Simulation summary

compound & space group & method & remark & result & experiment \\
\hline
NbNaB₂O₆ & P2₁ & HSE06 & - & calculated least direct gap 5.33 eV & - \\
TlNaO₂ & R3̄m & HSE06 & - & calculated least direct gap 1.95 eV & - \\
CdPb₂TeO₆ & P2₁/c & HSE06 & - & calculated least direct gap 3.35 eV & - \\
TiYKO₄ & P4̄2₁m & HSE06 & - & calculated least direct gap 4.16 eV & - \\
Na3GaF6 & R3 & r2SCAN & - & calculated least direct gap 7.11 eV & - \\
rhombohedral lanthanum oxide fluoride & R3̄m & HSE06 & - & calculated least direct gap 5.85 eV & - \\
KPF₆Kr & F4̄3m & HSE06 & - & calculated least direct gap 8.77 eV & - \\
Ga3AlO6 & R3 & HSE06 & - & calculated least direct gap 5.40 eV; calculated band gap with spin-orbit coupling 5.21 eV & Al0.5Ga1.5O3 (alloy, monoclinic beta, C2/m): band gap 5.15 eV (film, XPS energy loss onset) \\
Ce4H(NH2)3N4 & P1 & PBEsol & - & calculated least direct gap 1.30 eV & - \\
Al₄MgAs₄ & P3̄m1 & r2SCAN & - & calculated least direct gap 1.18 eV & - \\
TiBeCs₂O₄ & F4̄3m & HSE06 & - & calculated least direct gap 6.34 eV & - \\
Sc₄O₄SeS & Pmmn & HSE06 & - & calculated least direct gap 3.27 eV & - \\
TbSrNaCl₆ & P3 & r2SCAN & 4f levels left out & calculated least direct gap 5.36 eV & - \\
ordered In₀.₅Al₀.₅I₂ & I4̄2m & HSE06+D3 & - & calculated least direct gap 3.40 eV; density 4.40 g/cm³; energy above competing phases 18 meV/atom & - \\
GaLaCs₂O₄ & I4̄ & r2SCAN & - & calculated least direct gap 3.92 eV & - \\
HfLi₂Br₆ & R3̄ & HSE06 & - & calculated least direct gap 4.47 eV & - \\
RbLaV2O7 & P63/mmc & HSE06 & - & calculated least direct gap 4.70 eV & - \\
sodium yttrium oxide & R3̄m & r2SCAN & - & calculated least direct gap 5.16 eV & - \\
TiLaNaO₄ & P4/nmm & HSE06 & - & calculated least direct gap 4.40 eV & - \\
CuYTe₂ & P3m1 & HSE06 & - & calculated least direct gap 2.10 eV & - \\
SnAlLiO₄ & Imma & r2SCAN & - & calculated least direct gap 2.75 eV & - \\
Ba₃O₄I₂ & C2/c & HSE06 & - & calculated least direct gap 4.69 eV & - \\
TaLi₃Te₄ & P4̄3m & HSE06 & - & calculated least direct gap 2.75 eV & - \\
GaBiSr₂O₆ & I4/m & HSE06 & - & calculated least direct gap 1.82 eV & - \\
SnInF₃ & P3̄ & HSE06 & - & calculated least direct gap 3.37 eV & - \\
SrGa2Se4 & Cccm & HSE06+D3 & - & calculated least direct gap 2.88 eV; density 5.06 g/cm³; energy above competing phases 7 meV/atom & - \\
Hg₂SeS₃O₁₄ & Pc & HSE06+D3 & - & calculated least direct gap 4.03 eV; density 4.78 g/cm³; energy above competing phases 54 meV/atom & - \\
Be₂Zn₃Te₅ & Imm2 & HSE06 & - & calculated least direct gap 2.86 eV; density 5.40 g/cm³ & Be2Zn3Te5 (alloy, F-43m): smallest direct gap 2.97 eV (film, doped, 295 K, optical absorption edge) \\
Cs2CdO2 & I4/mmm & r2SCAN+rVV10 & - & calculated least direct gap 2.18 eV & - \\
yttrium platinum antimonide & F4̄3m & r2SCANh & - & calculated least direct gap 0.93 eV; density 9.51 g/cm³ & band gap 0.16 eV (high-temperature resistivity) \\
ScCsO₂ & R3̄m & HSE06 & - & calculated least direct gap 4.08 eV & - \\
AgLiF₆ & P3̄1c & HSE06 & - & calculated least direct gap 3.61 eV & - \\